## CdI2-type IrTe2, (0001) facet
rev-vdW-DF2 results
work function Φ: 5.10 eV
observed: IrTe2 (P-3m1): work function = 5.3 eV (single crystal, (001) face, 298 K, photoemission secondary-electron edge)

## W2O3(PO4)2 (space group P21/c)
r2SCAN+U results
heat of formation: -2.28 eV per atom